Simulation summary

Formula & Symmetry & System & Theory & Result & expt. \\
\hline
KH₃Se₂O₆ (potassium trihydrogen selenite) & Pbcn & - & HSEsol & theoretical smallest direct gap 6.33 eV & optical gap = 4.9 eV (single crystal, 298 K, approximate value, optical absorption edge) \\
C15 LuRh₂ & Fd3̄m & - & OFR2 & volume per atom 16.8 Å3/atom & volume = 16.99 Å³/atom (diffraction) \\
half-Heusler TiCoSn & - & - & RPBE & volume per atom 18.0 Å3/atom & volume = 17.97 Å³/atom (diffraction) \\
CrB-type ZrPd & - & - & rVV10 & formation energy per atom -0.63 eV per atom & ZrPd (Cm): formation enthalpy = -122.6 kJ/mol (high-temperature mixing calorimetry at 1400 K) \\
erlichmanite (osmium disulfide) & - & - & vdW-DF-cx & cell parameter a 5.625 Å & a = 5.63 Å (C2 (pyrite type), diffraction) \\
FeSO₄ (ferrous sulfate) & Pnma & - & r2SCAN0 & theoretical band gap 5.38 eV & - \\
tetragonal cesium superoxide & I4/mmm & - & r²SCAN & formation energy per atom -0.94 eV per atom & formation enthalpy = -286.2 kJ/mol (single crystal, 298 K) \\
rhombohedral bismuth & - & - & HSE06+D3 & bulk modulus 46 GPa & bulk modulus = 31.3 GPa (293 K) \\
eitelite Na₂Mg(CO₃)₂ & - & - & B3LYP & formation energy per atom -2.04 eV per atom & - \\
B31 nickel monosilicide & - & - & r2SCANh & isotropic shear modulus 98.2 GPa; polycrystalline Young's modulus E 251 GPa; isotropic transverse contraction ratio 0.278; elastic stiffness constant C11 314 GPa; elastic stiffness constant C12 180 GPa; elastic stiffness constant C13 93.3 GPa & NiSi (Pnma): Young's modulus = 132 GPa (average for polycrystalline thin film) \\
cubic magnesium germanide & - & - & PBE0 & theoretical smallest direct gap 2.30 eV & smallest direct gap = 1.64 eV (antifluorite, E0 transition at k = 0, tentative assignment, electroreflectance) \\
Fe₂B₂O₅ (iron pyroborate) & P1̄ & geometry: r2SCAN+U & r2SCANh & theoretical band gap 2.48 eV & band gap = 3.6 eV (absorption edge from diffuse reflectance) \\